Calculated properties

[DFT-LDA] CoNi3Si8 (Pm-3m), uniaxial strain ε = -0.75% along [110]: calculated band gap = 0.00 eV
[N12] ZnIn2Te2Se2 (C2): calculated band gap = 0.72 eV
[DD-PBE0] HfRhP (F-43m): calculated band gap = 1.23 eV
[HSE06 hybrid DFT] Pb2TeSe6 (C2/m): calculated band gap = 0.00 eV
[HSE06 hybrid DFT] Ag2In2SeS3 (C2), (001)-plane biaxial strain: +1.5%: calculated band gap = 1.36 eV
[r2SCAN meta-GGA] LiNbO3-type magnesium titanium trioxide (R3c), +2% [11-20] uniaxial strain, lateral dimensions fixed: calculated band gap = 3.85 eV; vs measured: unstrained MgTiO3 (geikielite, R-3): band gap = 3.7 eV
[HSE12] Heusler Co2MnGa (Fm-3m): calculated band gap = 0.00 eV; vs measured: band gap = 0 eV (a metal, no gap)
[HSE06 hybrid DFT] 3R-silver indium oxide, +2% [11-20] uniaxial strain, lateral dimensions fixed: calculated band gap = 1.60 eV; vs measured: unstrained AgInO2 (R-3m): optical gap = 1.9 eV (optical onset)
[HSE06 hybrid DFT] La4N2Te3 (C2/c), on the lattice of La4N2Se3: calculated band gap = 1.61 eV
[DFT (PBEsol)] TaNbIn (I4mm): calculated band gap = 0.00 eV
[B1WC] Fr2LuAgBr6 (Fm-3m): calculated band gap = 4.04 eV
[PBEsol+D3] Ba2GeS4 (Ama2), lattice fixed to that of Ba2SiS4: calculated band gap = 2.59 eV
[HSE06 hybrid DFT] TiMo3Si2C6 (P3m1), uniaxial strain ε = -1.5% along [0001]: calculated band gap = 0.00 eV
[HSE06+D3(BJ)] TiPtS2Se2 (P-3m1), at 6 GPa: calculated band gap = 0.00 eV
[GW (G₀W₀@r2SCAN)] ScSeF (P63/mmc), lattice fixed to that of YSeF: calculated band gap = 2.48 eV
[revM11] Ba2LaNbO6 (I4/m), -0.8% uniaxial strain along [100]: calculated band gap = 10.24 eV
[r2SCAN meta-GGA] Hf5Si (R32), on the lattice of Ti5Si: calculated band gap = 0.00 eV
[HSE06 hybrid DFT] NbPt2 (Immm), (001)-plane biaxial strain: +0.8%: calculated band gap = 0.00 eV
[MS2] La2AuGe (Fm-3m): calculated band gap = 0.00 eV
[DFT (PBEsol)] TiWCoCu (Pmmm), uniaxial strain ε = +2% along [001]: calculated band gap = 0.00 eV
[DD-RSH-CAM+SOC] PbLa2TiO6 (P21/c): calculated band gap = 3.47 eV
[HSE06 hybrid DFT] MgNb2Ni3 (P4/mmm), (001)-plane biaxial strain: +1.6%: calculated band gap = 0.00 eV
[GW (G₀W₀@r2SCAN)] AlInW2O8 (P-3m1) (remark: doubtful: the step to a band edge, which was taken from another method's bands, may not hold here): calculated band gap = 6.68 eV
[AM05] TiSi3O8 (P-4), lattice fixed to that of GeSi3O8: calculated band gap = 4.50 eV
[DFT-LDA] ordered InP0.5Sb0.5 (I-42d) (remark: doubtful: the gap is so narrow that the bands may be crossed or inverted): calculated band gap = 0.06 eV
[SG4] YAlCO (R-3m): calculated band gap = 0.52 eV
[r2SCAN50+SOC] Li7TaO6 (R3), +1.2% uniaxial strain along [0001]: calculated band gap = 9.46 eV
[DD-RSH-CAM] ordered Mg0.5Zn0.5S (P3m1), +2.4% biaxial strain in (0001), no Poisson relaxation: calculated band gap = 4.13 eV
[DFT-LDA] KSnSb (P3m1): calculated band gap = 0.23 eV; vs measured: KSnSb (P63mc): optical gap = 0.54 eV (from a Tauc plot for an indirect gap, at an unstated temperature, by diffuse reflectance)
[r2SCAN meta-GGA] Ti4MoCu3 (P4/mmm): calculated band gap = 0.00 eV
[GW (G₀W₀@HSE06)] HfSnS4 (I-4): calculated band gap = 3.30 eV
[HSE06 hybrid DFT] In4GeS3 (I4/mmm), +2% uniaxial strain along [100], other dimensions held: calculated band gap = 0.00 eV